Computed values

We ran r2SCAN+D3(BJ) on ZrSeTe (P21/m, monoclinic) and found that its volume per atom is 28.7 Å^3/atom.

We ran MACE-MPA-0 (machine-learned potential) on GaTi8N4 (I4/m, tetragonal) and found that its volume per atom is 12.6 Å^3/atom.

We ran DFT (PBEsol) on GaNiPdMn (I-4m2, tetragonal) (+1% biaxial strain in the (001) plane) and found that its volume per atom is 13.0 Å^3/atom.

When VTi2HfN4 (Cm, monoclinic) is calculated with MACE-MPA-0 (machine-learned potential), the volume per atom is 9.9 Å^3/atom.

When Ir2Nb (P6/mmm, hexagonal) is calculated with TPSS, the volume per atom is 15.6 Å^3/atom.

We ran SCAN+rVV10 on Ag2LaSi2 (I4/mmm, tetragonal) and found that its volume per atom is 19.3 Å^3/atom. Experimentally, it has a volume of 19.63 Å³/atom (diffraction).

We ran r2SCAN meta-GGA on Ti2V3N5 (P-6m2) (remark: doubtful) and found that its volume per atom is 9.0 Å^3/atom.

We ran SevenNet-0 (machine-learned potential) on matlockite-type GdOCl (-1.5% uniaxial strain along [001]) and found that its volume per atom is 17.8 Å^3/atom.

When PtMn (P4/mmm) (+1% biaxial strain in the (100) plane) is calculated with r2SCAN meta-GGA, the volume per atom is 15.0 Å^3/atom. Experimentally, unstrained PtMn (P4/mmm) has a volume of 13.79 Å³/atom (diffraction).

We ran r2SCAN meta-GGA on In3Ga2Sb4As (I-4m2) and found that its volume per atom is 31.3 Å^3/atom.

We ran HSE06 hybrid DFT on Cu5Ni (Cmmm, orthorhombic) (at 2.5 GPa) and found that its volume per atom is 11.5 Å^3/atom.

When TaLaSr2O6 (R-3, rhombohedral) is calculated with r2SCAN meta-GGA, the volume per atom is 15.3 Å^3/atom.

We ran HSE06 hybrid DFT on H4SnNI3 (R3, rhombohedral) and found that its volume per atom is 28.1 Å^3/atom.

When Pb3PdPt2LaCa2 (Amm2, orthorhombic) is calculated with HSE06 hybrid DFT, the volume per atom is 23.9 Å^3/atom.

When MoTaTi4Zr2Ge4 (I4mm, tetragonal) is calculated with DFT (PBEsol), the volume per atom is 16.5 Å^3/atom.

We ran r2SCAN meta-GGA on GaInLi2Se2Te2 (C2, monoclinic) and found that its volume per atom is 28.0 Å^3/atom.

When Ge2Hg2STe3 (P4/mmm, tetragonal) is calculated with SevenNet-0 (machine-learned potential), the volume per atom is 27.2 Å^3/atom.

We ran r2SCAN+D3(BJ) on C3H20Cl2N2O5Pt (P-1, triclinic) (at 1.5 GPa) and found that its volume per atom is 8.2 Å^3/atom. When C3H20Cl2N2O5Pt (P-1) at ambient pressure is measured, the volume is 9.32 Å³/atom (150 K, diffraction).

When Sr2PdAl (R3m) is calculated with HSE06 hybrid DFT, the volume per atom is 34.9 Å^3/atom.

When Rb2UO4 (Cmmm) is calculated with SevenNet-l3i5 (machine-learned potential), the volume per atom is 24.4 Å^3/atom.

We ran DFT (PBEsol) on Zn6S3Se2Te (R3m) and found that its volume per atom is 21.7 Å^3/atom.

When Li2IrBr2Cl4 (P-1) is calculated with rev-vdW-DF2, the volume per atom is 21.7 Å^3/atom.

When ZnAgPO4 (I-4, tetragonal) is calculated with SevenNet-0 (machine-learned potential), the volume per atom is 14.3 Å^3/atom. When ZnAgPO4 (P21/c) is measured, the volume is 14.08 Å³/atom (296 K, diffraction).

When C9H6FeO8 (P-1, triclinic) (at 1 GPa) is calculated with PET-MAD-S 1.6+D3(BJ) (machine-learned potential), the volume per atom is 10.7 Å^3/atom. In experiments on C9H6FeO8 (P-1) at ambient pressure, the volume is 11.81 Å³/atom (100 K, diffraction).

We ran DFT-LDA on Be3PbS3Se (Pmm2, orthorhombic) and found that its volume per atom is 18.1 Å^3/atom.

When AgCu5Se (P4/mmm, tetragonal) is calculated with HSE06 hybrid DFT, the volume per atom is 14.8 Å^3/atom.

When Al2Ga5As5Sb2 (R3m, rhombohedral) is calculated with DFT (PBEsol), the volume per atom is 24.5 Å^3/atom.

We ran SevenNet-0 (machine-learned potential) on Ga3Hf5 (P63/mcm, hexagonal) (+1.6% biaxial strain in the (0001) plane) and found that its volume per atom is 19.9 Å^3/atom. Experimentally, unstrained Ga3Hf5 (P63/mcm) has a volume of 19.48 Å³/atom (diffraction).

We ran DFT (PBEsol) on In5GaAlP7 (R3m) and found that its volume per atom is 23.9 Å^3/atom.

We ran MS-B86bl on Ba4SbTe2Br (I4/mmm, tetragonal) and found that its volume per atom is 44.5 Å^3/atom.

We ran HSE06 hybrid DFT on CaMgO4 (R-3) (P-1 order with 50% unlike pairs) and found that its volume per atom is 11.3 Å^3/atom.

We ran DFT (PBEsol) on oP10-FeB4 (-3% biaxial strain in the (001) plane) and found that its volume per atom is 6.8 Å^3/atom. When unstrained FeB4 (Pnnm) is measured, the volume is 7.28 Å³/atom (diffraction).